{"formula": "Cs₃AgF₄ (100)", "sg": "Immm", "case": "4.0 Å thick film", "xc": "HISS", "calculated band gap [eV]": 4.37}
{"formula": "SrCaMgAsSb (100)", "sg": "Cmc2₁", "case": "9.0 Å thick film", "xc": "HSE06", "calculated band gap [eV]": 1.15}
{"formula": "ScRhCoIn", "sg": "F4̄3m", "xc": "LDA", "calculated band gap [eV]": 0.00}
{"formula": "CaLa4Au5", "case": "(110) film, about 10 Å thick ({110} on the underlying cubic axes)", "xc": "HSE06", "calculated band gap [eV]": 0.00}
{"formula": "CrMnRuSb (110)", "sg": "F4̄3m", "case": "4.3 Å thick film", "xc": "PBEsol", "calculated band gap [eV]": 0.00}
{"formula": "SnGeSe₂", "sg": "P2₁/m", "case": "2D form, 2-layer", "xc": "HISS", "calculated band gap [eV]": 1.72}
{"formula": "Pb₂SeTe (110)", "sg": "Pmn2₁", "case": "12.6 Å thick film", "xc": "HSEsol", "remark": "doubtful: the cells may differ in a second way, such as a distortion that only some of them made, so their differences needn't come from the stated change", "calculated band gap [eV]": 0.99, "experimental value": "bulk PbSe0.5Te0.5 (alloy, Fm-3m): band gap = 0.3 eV (300 K, optical gap)"}
{"formula": "HgBiAs (112̄0)", "sg": "P3m1", "case": "4.1 Å thick film", "xc": "HSE06", "calculated band gap [eV]": 0.65}
{"formula": "VMoMnFeAl (112̄0)", "sg": "R3m", "case": "4.1 Å thick film", "xc": "HISS", "calculated band gap [eV]": 0.00}
{"formula": "Sc₅AgSe₄S₄", "sg": "Imm2", "xc": "SCAN0", "calculated band gap [eV]": 3.17}
{"formula": "TlGaO2", "sg": "Ima2", "case": "(010) surface, 12.0 Å film", "xc": "HISS", "calculated band gap [eV]": 3.39}
{"formula": "YAgSTe", "sg": "C2/m", "xc": "HSE06", "calculated band gap [eV]": 2.23}
{"formula": "ScAl3Te6", "sg": "R3", "xc": "CAM-B3LYP", "calculated band gap [eV]": 3.14}
{"formula": "Ru₂Ni₂Cu (110)", "sg": "I4/mmm", "case": "7.4 Å thick film", "xc": "PBEsol", "calculated band gap [eV]": 0.00}
{"formula": "Ag₂TlAsS₄ (010)", "sg": "I222", "case": "6.8 Å thick film", "xc": "HISS", "calculated band gap [eV]": 2.89}
{"formula": "Na₄LiI₅ (001)", "sg": "Immm", "case": "11.2 Å thick film", "xc": "HSE06", "calculated band gap [eV]": 4.11}